{"compound": "MgHfO3", "space_group": "P63/mmc", "method": "r²SCAN", "formation energy from the elements [eV/atom]": -3.3}
{"compound": "monoclinic Ge1 Hg1 O5 Si1", "space_group": "C2/c, #15", "method": "r²SCAN", "formation energy from the elements [eV/atom]": -1.9}
{"compound": "trigonal Sr1 Ti4 Zn1", "space_group": "P-3m1, #164", "system": "spin-unpolarized", "method": "r2SCAN+rVV10", "formation energy from the elements [eV/atom]": 0.0}
{"compound": "In13Ga3Sb22", "space_group": "P3m1", "system": "no spin", "method": "r2SCAN+rVV10", "formation energy from the elements [eV/atom]": -0.1}
{"compound": "tetragonal Fe2B", "space_group": "I4/mcm", "observed": "formation enthalpy = -71.13 kJ/mol (298 K)", "method": "r²SCAN", "formation energy from the elements [eV/atom]": -0.2}
{"compound": "monoclinic Au3 Cu1 Pd1", "space_group": "Cm, #8", "method": "r²SCAN", "formation energy from the elements [eV/atom]": -0.1}
{"compound": "rhombohedral Ba6 Mg2 Sb2 Te5", "space_group": "R-3m, #166", "method": "r2SCAN+rVV10", "formation energy from the elements [eV/atom]": -1.7}
{"compound": "SbSi3N3", "space_group": "P63mc", "method": "HSE06", "formation energy from the elements [eV/atom]": -0.5}
{"compound": "orthorhombic Cl1 F48 N8 O16 P7", "space_group": "Cmmm, #65", "method": "HSE06+D3", "formation energy from the elements [eV/atom]": -1.7}
{"compound": "orthorhombic Cd1 Ge1 S4 Sr1", "space_group": "Ama2, #40", "method": "r2SCAN+rVV10", "formation energy from the elements [eV/atom]": -1.2}
{"compound": "hollandite IrO2", "observed": "IrO2 (P42/mnm): formation enthalpy = -243 kJ/mol (298 K, Barin thermochemical tables)", "method": "r²SCAN", "formation energy from the elements [eV/atom]": -0.8}
{"compound": "CuGa3O5", "space_group": "C2/m", "method": "r2SCAN+U+rVV10", "formation energy from the elements [eV/atom]": -1.9}